GGA-PBEsol run on YScN2 (P4/mmm), V_N (q = 0) center (next to 2 Sc and 4 Y), 32-atom supercell finished: average outward displacement of the defect's nearest neighbors = 0.066 angstrom, maximum host-atom displacement Δr_max = 0.134 angstrom
SCAN run on SnAlNb6 (Pm-3) finished: average DOS within approximately ±0.4 eV of the Fermi level = 1.110 states/eV per atom
PET-OMat-S (machine-learned potential) run on CoCuAs4 (P-1) finished: mean atomic volume = 17.7 Å3/atom
GGA-PBEsol run on SnVNb2O8 (Imm2) finished: mean atomic volume = 11.5 Å3/atom
GGA-PBEsol run on MnFe (Pm-3m), V_Fe (q = 0) center, 32-atom supercell finished: average DOS within approximately ±0.4 eV of the Fermi level = 1.399 states/eV per atom, spin polarisation of the electronic states near the Fermi level = 51.35 %, total spin magnetic moment of the cell = 46.05 Bohr magnetons, maximum site-projected spin moment = 1.612 Bohr magnetons
GGA-PBE run on HfZrSi2 (P21/m), (010) surface, 5.7 Å film finished: average DOS within approximately ±0.2 eV of the Fermi level = 0.404 states/eV per atom
MACE-MPA-0 (machine-learned potential) run on HgCd4Te5 (R3m) finished: arithmetic mean of the Voigt and Reuss shear moduli = 12.30 GPa, Hill-averaged Young's modulus = 32.89 GPa, stiffness matrix element C11 = 54.63 GPa, stiffness matrix element C12 = 25.66 GPa, stiffness matrix element C13 = 21.33 GPa, stiffness matrix element C33 = 57.46 GPa
GGA-PBEsol run on NbTaTi6Si8 (Cmmm) finished: E_form = -0.55 eV/atom
LDA+U run on Zn4MgS5 (R3m), (11-20) surface, film 5.8 angstroms in thickness finished: ionization potential (IP) = 6.53 eV
PBE+D3(BJ) run on GaP (gallium(III) phosphide), (110) surface, film 11.5 angstroms in thickness finished: CBM depth below vacuum = 4.18 eV [observed: electron affinity 3.74 eV ((110) face, photoemission ionisation energy less the band gap)]
HSE run on 3C-silicon carbide (F-43m) finished: calculated energy band gap = 2.26 eV [observed: band gap 2.2 eV (β (cubic, diamond-type))]
DFT-LDA run on MgCd3O4 (Cm), (010) surface, 7.1 Å film finished: CBM depth below vacuum = 5.19 eV
GGA-PBEsol run on AuTh (Cmcm), H_i (q = 0) center, +1.5% biaxial strain in the (001) plane, 24-atom supercell finished: maximum host-atom displacement Δr_max = 0.132 angstrom
RPBE run on HfNiSi (F-43m), (110) surface, 4.0 Å film finished: CBM depth below vacuum = 3.50 eV
GGA-PBEsol run on Cd2SnO4 (cadmium orthostannate), (010)-oriented film, thickness ~10 Å, Zn replacing the outermost Cd atoms finished: ionization potential (IP) = 6.77 eV
HSEsol run on Ba2SO (P4/mmm) finished: calculated energy band gap = 2.69 eV